Calculated properties

| crystal | symmetry | case | method | remark | result | measured |
|---|---|---|---|---|---|---|
| HfCuAl | Immm | on the lattice of HfCuZn | EV93 | - | density of states within about 0.2 eV of the Fermi level 0.740 states/eV per atom | - |
| ZnTa5 | P-62m, no. 189 | - | optB86b-vdW | - | density of states within about 0.2 eV of the Fermi level 1.347 states/eV per atom | - |
| RhAl | P2/m | - | r2SCAN+SOC | - | density of states within about 0.2 eV of the Fermi level 0.542 states/eV per atom | - |
| Zr3NbN4 | Pmmm, no. 47 | - | HSE12s | - | density of states within about 0.2 eV of the Fermi level 0.318 states/eV per atom | - |
| Ir2Na | Fd-3m, no. 227 | same cell size and shape as NaPt2 | optB88-vdW | - | density of states within about 0.2 eV of the Fermi level 1.954 states/eV per atom | - |
| NiScGe | P-62m, no. 189 | - | WC | - | density of states within about 0.2 eV of the Fermi level 0.597 states/eV per atom | - |
| VRuHfN3 | Imm2, no. 44 | - | PBEsol | - | density of states within about 0.2 eV of the Fermi level 0.431 states/eV per atom | - |
| La2CaSbN | P4/mmm, no. 123 | - | HISS+SOC | - | density of states within about 0.2 eV of the Fermi level 0.510 states/eV per atom | - |
| TaMo2TiSi4 | Pmm2, no. 25 | uniaxially strained by -1.5% along [010] | HISS | - | density of states within about 0.2 eV of the Fermi level 0.297 states/eV per atom; energy relative to the unstrained cell 3.042 meV/atom; uniaxial stress, positive in tension -4.497 GPa | - |
| InLa7 | Fm-3m, no. 225 | uniaxial strain ∥ [110]: +4.5%, transverse dimensions constant | MS0 | - | density of states within about 0.2 eV of the Fermi level 1.333 states/eV per atom; energy relative to the unstrained cell 10.33 meV/atom; uniaxial stress, positive in tension 2.179 GPa | - |
| beta-Ni4Mo | - | - | LDA | - | density of states within about 0.2 eV of the Fermi level 0.987 states/eV per atom | - |
| Al6AgLa | P4/mmm, no. 123 | same cell size and shape as SrAgAl6 | r2SCAN-L | - | density of states within about 0.2 eV of the Fermi level 0.297 states/eV per atom | - |
| Zn2CuPd | Fm-3m, no. 225 | - | rSCAN | - | density of states within about 0.2 eV of the Fermi level 0.291 states/eV per atom; mean Fermi velocity 11.82 10⁵ m/s | - |
| Zn2LaSb | P4/mmm, no. 123 | - | HSE12s | - | density of states within about 0.2 eV of the Fermi level 0.331 states/eV per atom; mean Fermi velocity 7.330 10⁵ m/s | - |
| isoferroplatinum (Pt3Fe) | - | uniaxially strained by +1.5% along [110] | TPSS | not the ground state | density of states within about 0.2 eV of the Fermi level 1.023 states/eV per atom; mean Fermi velocity 3.377 10⁵ m/s; spin polarisation near the Fermi level -35.74 %; largest spin moment on one atom 3.274 μB | unstrained Pt3Fe (Pm-3m): ordered moment = 3.3 μB (for Fe, neutron diffraction) |
| NbSi3CGe3 | R3m, no. 160 | - | PBEsol | - | density of states within about 0.2 eV of the Fermi level 0.391 states/eV per atom; shear modulus (Hill average) 37.67 GPa; Young's modulus (Hill average) 100.4 GPa; elastic constant C11 173.1 GPa; elastic constant C12 83.48 GPa; elastic constant C13 54.35 GPa | - |
| Pt3GeSi2 | C222, no. 21 | - | PBEsol | - | density of states within about 0.2 eV of the Fermi level 0.402 states/eV per atom; Drude plasma energy (mean over directions) 6.187 eV; resistivity times mean free path, ρλ (mean over directions) 10.44 10⁻¹⁶ Ω m² | - |
| Tl2GaZr | I4/mmm, no. 139 | - | r2SCAN-L | - | density of states within about 0.2 eV of the Fermi level 0.332 states/eV per atom; mean Fermi velocity 7.049 10⁵ m/s | - |
| TaTiSb | I4/mmm, no. 139 | sheared by +1.8% between the [001] and [110] axes | r2SCAN+SOC | - | density of states within about 0.2 eV of the Fermi level 0.554 states/eV per atom; energy relative to the unstrained cell 0.795 meV/atom; shear stress 0.730 GPa | - |
| Ag5Sr | F-43m, no. 216 | same cell size and shape as CaAg5 | MN15-L | - | density of states within about 0.2 eV of the Fermi level 0.508 states/eV per atom | - |
| HfTe4 | P4/mcc, no. 124 | - | PBEsol | - | density of states within about 0.2 eV of the Fermi level 0.276 states/eV per atom; shear modulus (Hill average) 24.42 GPa; Young's modulus (Hill average) 57.53 GPa; elastic constant C11 79.53 GPa; elastic constant C12 16.14 GPa; elastic constant C13 6.77 GPa | - |
| IrMo3 | Pm-3n, no. 223 | uniaxially strained by -1% along [111] | HSE06 | - | density of states within about 0.2 eV of the Fermi level 0.816 states/eV per atom; energy relative to the unstrained cell 1.275 meV/atom; uniaxial stress, positive in tension -2.658 GPa | - |
| HfTaCN | Pmma | on the lattice of HfZrCN | HSE06 | - | density of states within about 0.2 eV of the Fermi level 0.177 states/eV per atom | - |
| ZrMoSe3Te | P3m1 | +0.5% biaxial strain in the (0001) plane | TPSS | - | density of states within about 0.2 eV of the Fermi level 0.393 states/eV per atom | - |